First-principles data

crystal & symmetry & system & lab value & functional & remark & result \\
\hline
tribarium silicate (Ba3SiO5) & I4/mcm & germanium atom occupying a silicon lattice site (Ge_Si), 1 in 8 & - & r2SCAN+D3(BJ)-ATM & - & theoretical widest gap near the Fermi level 3.970 eV; theoretical gap between filled and empty levels 3.970 eV \\
BiIrSb & P-1 & neutral antimony antisite on the bismuth site (Sb_Bi), 36-atom cell & - & HSE06 & - & theoretical widest gap near the Fermi level 0.378 eV; theoretical gap between filled and empty levels 0.378 eV \\
hexagonal diamond Si & P63/mmc & Te substituting for Si, 1 in 72 & undoped Si (4-layer polytype, P63/mmc): band gap = 1.2 eV (optical transmission) & GFN1-xTB (tight binding) & - & theoretical widest gap near the Fermi level 0.303 eV; theoretical gap between filled and empty levels 0.000 eV \\
AlFeF6 & P-31c & neutral vacant aluminum site (Va_Al), 48-atom cell & - & r2SCAN+rVV10 & - & theoretical widest gap near the Fermi level 1.695 eV; theoretical gap between filled and empty levels 0.000 eV \\
lanthanum sulfide (La2S3) & C2/m & bismuth atom occupying a sulfur lattice site (Bi_S) (site 2 of 2), 5.56% Bi & undoped La2S3 (phase not stated): band gap = 2.8 eV & DD-r2SCANH & - & theoretical widest gap near the Fermi level 1.610 eV; theoretical gap between filled and empty levels 1.610 eV; net spin moment of the cell 1 μB; largest spin moment on one atom 0.540 μB \\
lithium indium tungstate (LiInW2O8) & C2/c & zinc atom occupying a lithium lattice site (Zn_Li), 1 in 4 & - & HSE06 & - & theoretical widest gap near the Fermi level 4.394 eV; theoretical gap between filled and empty levels 0.000 eV \\
AgNCO & Cmcm & - & optical gap = 4.0 eV (optical) & r2SCAN+rVV10 & - & theoretical widest gap near the Fermi level 2.196 eV; theoretical gap between filled and empty levels 2.196 eV \\
AgSr2O2Br & R-3m & - & - & CAM-B3LYP & - & theoretical widest gap near the Fermi level 7.332 eV; theoretical gap between filled and empty levels 7.332 eV \\
SrRaBr4 & R-3m & neutral vacant radium site (Va_Ra), 24-atom cell & - & PBEsol & - & theoretical widest gap near the Fermi level 4.150 eV; theoretical gap between filled and empty levels 0.000 eV \\
Cd4AsSe2I & I-42m & - & - & HSE06 & - & theoretical widest gap near the Fermi level 1.253 eV; theoretical gap between filled and empty levels 1.253 eV \\
PbSn2Te3 & Immm & neutral Pb-on-Sn antisite, 30-atom cell & - & rSCAN & doubtful: the cells may differ in a second way, such as a distortion that only some of them made, so their differences needn't come from the stated change & theoretical widest gap near the Fermi level 0.461 eV; theoretical gap between filled and empty levels 0.461 eV \\
CdSr2O3 & Immm & neutral interstitial fluorine atom (F_i), 30-atom cell & - & HSE06 & - & theoretical widest gap near the Fermi level 1.864 eV; theoretical gap between filled and empty levels 1.567 eV; net spin moment of the cell 1 μB; largest spin moment on one atom 0.675 μB \\